Simulation summary

monoclinic SrEuCa₂Mg₂P₂As₂ (Cm) (1/1 superlattice) was studied in r2SCAN, where its net magnetic moment equals 0.7 μB per atom. tetragonal FeMoCoPt (P4/nmm) (1/1 superlattice) was studied in LAK, where its net magnetic moment equals 1.2 μB per atom. Within r2SCAN, Dy2VAsO8 (I-4m2) (1 + 1 superlattice) is found to have a net magnetic moment of 0.8 μB per atom. Within MS-PBEl, tetragonal Os₂MnCoSn₈ (P422) (1/1 superlattice) is found to have a net magnetic moment of 0.3 μB per atom. Within HSE06, orthorhombic Co₂Cu₃Pd₃ (Pmmn) (2/2 superlattice) is found to have a net magnetic moment of 0.6 μB per atom. MnCoNi2 (P4/mmm) was studied in BLYP, where its net magnetic moment equals 1.1 μB per atom. Within r2SCAN, tetragonal TaNbCo₈Cu₂ (P-4m2) (2/2 superlattice) is found to have a net magnetic moment of 0.9 μB per atom. Within r2SCAN, monoclinic CoNi₃Al₂ (Cm) is found to have a net magnetic moment of 0.3 μB per atom. trigonal FePdNi₄ (P-3m1) (1/1 superlattice) was studied in PBEsol, where its net magnetic moment equals 0.9 μB per atom. Mn2Al4GaGe (P-6m2) (1 + 1 superlattice) was studied in LDA, where its net magnetic moment equals 0.0 μB per atom. tetragonal MnRhZn₂ (P4/mmm) was studied in AM05, where its net magnetic moment equals 1.0 μB per atom. tetragonal Fe₂Co₄AlGa (P4/nmm) (2/2 superlattice) was studied in WC, where its net magnetic moment equals 1.2 μB per atom. L10 NiFe was studied in LDA, where its net magnetic moment equals 1.4 μB per atom. Experiment gives Fe0.5Ni0.5 (alloy, Fm-3m) a saturation moment per atom of 1.69 μB (experimental value quoted from Swartzendruber et al.). orthorhombic Cu₃FeSe₂S₂ (Cmm2) (1/1 superlattice) was studied in HISS, where its net magnetic moment equals 0.4 μB per atom. Within HSE06, cubic TaFe₄Zn (F-43m) is found to have a net magnetic moment of 1.4 μB per atom. Ni3Cu (Imm2) was studied in r²SCAN-L, where its net magnetic moment equals 0.4 μB per atom. NdPt2Si2 (I4/mmm) was studied in LDA, where its net magnetic moment equals 0.7 μB per atom. orthorhombic CoCuF₄ (Cmmm) (1/1 superlattice) was studied in v2-sregTM, where its net magnetic moment equals 0.7 μB per atom. Within MGGAC, orthorhombic CoAg₂NiAl₄ (Pmmm) is found to have a net magnetic moment of 0.1 μB per atom. tetragonal CoPd₃ (I4/mmm) was studied in HSE06, where its net magnetic moment equals 0.8 μB per atom. In the lab, CoPd3 (alloy, Fm-3m) shows a saturation moment per atom of 0.85 μB (magnetic induction). Within HSEsol, CrHfC2 (I41/amd) is found to have a net magnetic moment of 0.5 μB per atom. orthorhombic Zr₂Mn₂Co₂SnPb (Pmn2₁) (2/2 superlattice) was studied in r2SCAN (remark: doubtful: the cells may be in different spin or electronic states, so their differences needn't come from the stated change), where its net magnetic moment equals 1.1 μB per atom. Within r2SCAN, orthorhombic CoPt₂NiAl₄ (Pmmm) is found to have a net magnetic moment of 0.2 μB per atom. orthorhombic TaFe₂Ni₂Zn (Imm2) (1/1 superlattice) was studied in r2SCAN, where its net magnetic moment equals 0.9 μB per atom. cubic K₂RuI₆ (Fm-3m) was studied in PBEsol, where its net magnetic moment equals 0.2 μB per atom. Within r2SCAN, tetragonal Pt₄NiCu₃ (P4/mmm) is found to have a net magnetic moment of 0.3 μB per atom. MoTaO4 (P2/m) was studied in r²SCAN+D3(BJ), where its net magnetic moment equals 0.5 μB per atom. Within LDA, rhombohedral VGeO₂ (R-3m) (remark: doubtful: the result may owe much to the strain of another method's geometry) is found to have a net magnetic moment of 0.4 μB per atom. Within PBEsol, cubic MgNbCo₂ (Fm-3m) is found to have a net magnetic moment of 0.3 μB per atom. PtNi4 (I4/m) was studied in PBEsol+SOC, where its net magnetic moment equals 0.6 μB per atom. Within rVV10, trigonal HfVTe₄ (P-3m1) (1/1 superlattice) is found to have a net magnetic moment of 0.2 μB per atom. cubic MnVFeSi (F-43m) (1/1 superlattice) was studied in HSE03 (remark: not the ground state; doubtful), where its net magnetic moment equals 1.1 μB per atom.